crystal & space group & case & measured & functional & calculated band gap [eV] \\
\hline
hcp Fe & - & +3% axial strain in the [1-100] direction & unstrained Fe (Im-3m): band gap = 0 eV (a metal, no gap) & HSEsol & 0.00 \\
LaZnGeI & R-3m, rhombohedral & +2.4% equibiaxial strain in (0001) & - & HSE06+D3 & 1.18 \\
Mg$_{2}$NiAl & P6$_{3}$/mmc, hexagonal & -1.5% axial strain in the [1-100] direction & - & HSE06 & 0.00 \\
ordered Hf$_{0.5}$Zr$_{0.5}$VSeTe$_{3}$ & Pm, monoclinic & - & - & HSE06 & 0.00 \\
ordered In$_{0.5}$Ga$_{0.5}$Sb$_{0.75}$As$_{0.25}$ & R3m, rhombohedral & - & - & HSE12s & 0.00 \\
CuMnO$_{2}$ & P-1, triclinic & -1% axial strain in the [100] direction & - & r2SCAN & 0.83 \\
KClF$_{6}$ & R-3m, rhombohedral & +1.6% equibiaxial strain in (11-20) & - & r2SCAN & 3.29 \\
Hf2CoIn & P4/mmm & spins alternating (100) planes & - & HSE06 & 0.00 \\